Computed values

When C22H10Cl4N2 [P-1] (at 1 GPa) is calculated with r2SCAN+D3(BJ), the V/N is 11.3 Å³/atom. Measurements on C22H10Cl4N2 (P-1) at ambient pressure find a volume of 12.57 Å³/atom (174 K, diffraction).
We ran PET-OMAD-S (machine-learned potential) on SrLaRu2Ge2 [P4mm] and found that its V/N is 21.9 Å³/atom.
We ran PBEsol on Ni8N [Fm-3m] and found that its V/N is 10.0 Å³/atom.
We ran PBEsol on Lu8Fe2InGa5 [I4/mmm] and found that its V/N is 19.8 Å³/atom.
We ran PBEsol on GaSbO4 [C2/m] and found that its V/N is 12.6 Å³/atom.
We ran SOGGA on Ti6ZnGa [Pm-3] and found that its V/N is 15.5 Å³/atom.
When Y3CuSe6 [P-1] is calculated with PET-MAD-S 1.6 (machine-learned potential), the V/N is 25.4 Å³/atom.
We ran rVV10 on strontium subnitride (Sr2N) [R-3m] and found that its V/N is 29.4 Å³/atom.
When SiS2 [P63/mmc] is calculated with r2SCAN+D3(BJ), the V/N is 18.1 Å³/atom. Experiment gives SiS2 (I-42d) a volume of 21.34 Å³/atom (diffraction).
We ran PBEsol on TiAu6Pb [C2/m] and found that its V/N is 18.5 Å³/atom.
When ZrSeS [P-4m2] (+1% uniaxial strain along [100]) is calculated with r²SCAN, the V/N is 25.4 Å³/atom.
When Sc2InGaO6 [R-3] (R-3 order with 67% unlike pairs) is calculated with MACE-MPA-0 (machine-learned potential), the V/N is 12.5 Å³/atom.
We ran GFN1-xTB (tight binding) on NiAs-type aluminum arsenide (+1% uniaxial strain along [0001]) (remark: doubtful: it relaxed to a cell whose proportions differ from the given one's by over 8%) and found that its V/N is 16.8 Å³/atom. Experimentally, unstrained AlAs (F-43m) has a volume of 22.67 Å³/atom (diffraction).
We ran r²SCAN on PbIn2SnO6 [R-3] (at 3 GPa) and found that its V/N is 15.4 Å³/atom.
When TiNb3CN3 [P3m1] (-1.2% uniaxial strain along [11-20]) is calculated with r²SCAN, the V/N is 10.7 Å³/atom.
When Mn5PtPdNi3 [Amm2] is calculated with PET-OMat-S (machine-learned potential), the V/N is 13.5 Å³/atom.
When Na2UF8 [I4/mmm] (+1.2% biaxial strain in the (001) plane) is calculated with HSE06, the V/N is 15.3 Å³/atom.
We ran r2SCAN+D3(BJ) on C8H4N2S2 [P21/c] (at 3 GPa) and found that its V/N is 10.0 Å³/atom. Experiment gives C8H4N2S2 (P21/c) at ambient pressure a volume of 11.69 Å³/atom (153 K, diffraction).
When tungsten disilicide (WSi2) [Pnma] is calculated with LDA, the V/N is 13.9 Å³/atom. In experiments on WSi2 (I4/mmm), the volume is 13.48 Å³/atom (diffraction).
We ran PET-OMat-S (machine-learned potential) on BaCuSn2 [Cmcm] and found that its V/N is 28.0 Å³/atom.
When Sc2OsNi [P4/mmm] is calculated with r²SCAN, the V/N is 16.1 Å³/atom.
When C14H14N4O6 [P-1] is calculated with HSE06+D3(BJ) (remark: doubtful: the cell isn't fully relaxed), the V/N is 9.0 Å³/atom. Measurements on it find a volume of 9.12 Å³/atom (100 K, diffraction).
We ran r²SCAN on Sr2Zn4Ga3Sn [P-4m2] (at 4 GPa) and found that its V/N is 19.9 Å³/atom.
When A15 V3Pb is calculated with r²SCAN, the V/N is 15.5 Å³/atom. As measured, it has a volume of 15.04 Å³/atom (diffraction).